Within DFT (r2SCAN), ScAlN2 in R-3m is found to have a mean clamped-ion dielectric constant of 7.104.

Within DFT (PBE), rock salt RbH is found to have a mean clamped-ion dielectric constant of 2.809, a n_∞ (orientational average) of 1.676 and a birefringence (n_e − n_o) of 0.000.

Within r2SCAN+D3(BJ)-ATM, NaH in Fm-3m, cubic is found to have a mean clamped-ion dielectric constant of 2.886.

Within DFT (PBE), AlSb (remark: doubtful) is found to have a mean clamped-ion dielectric constant of 12.16. Measurements on it find an electronic permittivity of 10.2 (cubic).

Within DFT (PBE), zinc blende BeS in F-43m, cubic is found to have a mean clamped-ion dielectric constant of 5.261, a n_∞ (orientational average) of 2.294 and a birefringence (n_e − n_o) of 0.000.

vacancy-ordered double perovskite Cs2TeBr6 was studied in DFT (PBE), where its mean clamped-ion dielectric constant equals 3.618, its n_∞ (orientational average) equals 1.902 and its birefringence (n_e − n_o) equals 0.000.

Within DFT (PBEsol), SrTiO3 in P4mm is found to have a mean clamped-ion dielectric constant of 6.270 and a n_∞ (orientational average) of 2.504. Measurements on SrTiO3 (Pm-3m) find an electronic permittivity of 5.8 (powder, infrared reflectivity fit). Measurements on SrTiO3 (cubic, Pm-3m) find a refractive index of 2.41 (mean index).

Within DFT (PBEsol), MgGa2SnN4 in Pm, monoclinic (remark: doubtful) is found to have a mean clamped-ion dielectric constant of 6.499.

SnSiGe2O8 in C2, monoclinic was studied in r2SCAN+D3(BJ), where its mean clamped-ion dielectric constant equals 2.759 and its n_∞ (orientational average) equals 1.661.

Cs2AgInBrCl5 in I4mm was studied in DFT (PBEsol) (remark: doubtful), where its mean clamped-ion dielectric constant equals 4.174 and its n_∞ (orientational average) equals 2.043.

AlBN2 in Pmn21, orthorhombic was studied in DFT (PBE), where its mean clamped-ion dielectric constant equals 4.794.

Within DFT (PBEsol), MgCdZn2O4 in Amm2, orthorhombic (remark: doubtful) is found to have a mean clamped-ion dielectric constant of 5.314 and a n_∞ (orientational average) of 2.305.

Within DFT (PBEsol), antifluorite Na2O is found to have a mean clamped-ion dielectric constant of 3.240, a n_∞ (orientational average) of 1.800 and a birefringence (n_e − n_o) of 0.000.

Be2TeSe in P-4m2, tetragonal was studied in DFT (PBEsol), where its mean clamped-ion dielectric constant equals 6.922 and its n_∞ (orientational average) equals 2.631.

LiH2N in Fddd, orthorhombic was studied in PBE+D3(BJ), where its mean clamped-ion dielectric constant equals 2.743 and its n_∞ (orientational average) equals 1.656.

Within DFT (PBEsol), Ba2ZrSnO6 in P4/mmm, tetragonal is found to have a mean clamped-ion dielectric constant of 4.701, a n_∞ (orientational average) of 2.168 and a birefringence (n_e − n_o) of -0.006.

Mg2SnGeN4 in Pc, monoclinic was studied in DFT (r2SCAN), where its mean clamped-ion dielectric constant equals 5.068 and its n_∞ (orientational average) equals 2.251.

Na4BrCl3 in Pm-3m, cubic was studied in DFT (PBE), where its mean clamped-ion dielectric constant equals 2.604, its n_∞ (orientational average) equals 1.614 and its birefringence (n_e − n_o) equals 0.000.

GeSiO4 in C2221 was studied in DFT (PBEsol), where its mean clamped-ion dielectric constant equals 2.580 and its n_∞ (orientational average) equals 1.606.

HfZrSi2O8 in I-4m2, tetragonal was studied in DFT (PBE), where its mean clamped-ion dielectric constant equals 4.043.

MgCd3F8 in Pm-3m was studied in DFT (PBEsol), where its mean clamped-ion dielectric constant equals 2.686, its n_∞ (orientational average) equals 1.639 and its birefringence (n_e − n_o) equals 0.000.

Within DFT-LDA, Ga2AlP2As in P3m1 is found to have a mean clamped-ion dielectric constant of 10.45 and a n_∞ (orientational average) of 3.232.

Within DFT (PBEsol), K2Se3 in Cmc21, orthorhombic (remark: doubtful) is found to have a mean clamped-ion dielectric constant of 8.418 and a n_∞ (orientational average) of 2.901.

Cs2SnBr3Cl3 in Fmm2, orthorhombic was studied in DFT (PBEsol), where its mean clamped-ion dielectric constant equals 3.279 and its n_∞ (orientational average) equals 1.811.